Calculated properties

| crystal | space group | case | theory | remark | result | observed |
|---|---|---|---|---|---|---|
| Ge$_{2}$SbAsSe$_{2}$ | #156 | - | r2SCAN+rVV10 | - | ΔE$_{f}$ -0.14 eV atom⁻¹ | - |
| Mg3HgPo4 | Pmn21 | - | HSE06 hybrid DFT | - | theoretical E$_{g}$ 1.06 eV | - |
| KSnS$_{2}$Cl | #62 | - | r2SCAN meta-GGA | - | ΔE$_{f}$ -1.15 eV atom⁻¹ | - |
| spinel MnSc$_{2}$S$_{4}$ | - | temperature: 300 | HSE06 hybrid DFT | without scattering by spins | lattice thermal conductivity along the most conductive direction at 300 K from the Boltzmann transport equation with HSE06 9.59 W m⁻¹ K⁻¹; κ$_{L}$,avg (300 K, isotopically pure, BTE, HSE06) 9.61 W m⁻¹ K⁻¹; lattice thermal conductivity along the a axis at 300 K from the Boltzmann transport equation with HSE06 9.59 W m⁻¹ K⁻¹; HSE06 phonon thermal conductivity in the b direction at 300 K from Boltzmann transport theory 9.59 W m⁻¹ K⁻¹; lattice thermal cond. κ$_{latt}$ ∥ c (T = 300 K, HSE06, Boltzmann eq.) 9.59 W m⁻¹ K⁻¹ | - |
| Ti$_{2}$NiB$_{2}$ | #65 | - | r2SCAN meta-GGA | - | B$_{0}$ 214 GPa | - |
| WP | #109 | spin-orbit: if heavy | the Boltzmann equation for a metal (on r2SCAN's electron-phonon coupling, with PBEsol's spin-orbit correction) | - | phonon contribution to the electrical resistivity at 300 K at the r2SCAN level, with any spin-orbit coupling (SOC) correction included 27.18 μΩ-cm; electrical resistivity due to phonon scattering at 300 K in the direction of highest conductivity (r²SCAN plus any spin-orbit coupling correction) 24.47 μΩ-cm; maximum-to-minimum directional resistivity ratio from r2SCAN with any spin-orbit coupling correction 1.18; electron mean free path λ at 300 K (r2SCAN, with any SOC correction) 4.5 nm; Drude momentum relaxation time of electrons at 300 K in r2SCAN, with any spin-orbit coupling correction included 7.1 fs; line resistivity at 8 nm linewidth and 300 K (square cross-section) 33.9 μΩ-cm | - |
| Sr$_{2}$LaTi$_{3}$O$_{9}$ | #165 | double counting: following, bands: r2scan, kelvin: 600, wavelength: 5000 | r2SCAN+DMFT at 600 K with no U on the anions, paramagnetic | - | lowest plasmon energy ħω_p from DMFT (highest-conductivity or averaged polarization) 1.17 eV | - |
| Ag$_{2}$CdSiTe$_{4}$ | #121 | temperature: 600, bands: hse06, carriers: electrons, doping: 19 | AMSET without the carriers' screening of phonons (r2SCAN's bands fitted to HSE06's, with spin-orbit coupling) | - | inverse electron lifetime due to polar phonons in the impurity-free crystal at 600 K 38.3 per ps; thermoelectric power from AMSET for 10¹⁹ electrons/cm³ at 600 K -163 μV/K | - |
| half-Heusler HfRhSb | - | - | r2SCAN meta-GGA | - | magnetic moment per atom 0.00 μ_B/atom | - |
| La$_{3}$Mg | #123 | - | PBEsol with the coupling to phonons | - | electronic heat capacity coefficient γ$_{el}$ 29.63 mJ/(mol K²) | - |
| Cs$_{3}$GeTe$_{3}$ | #15 | - | r2SCAN+rVV10 | - | average volume per atom 43.5 Å^3/atom | volume = 43.44 Å³/atom (diffraction) |
| CsCuS$_{2}$ | #63 | - | HSE06 hybrid DFT | - | theoretical lowest direct bandgap 2.13 eV | - |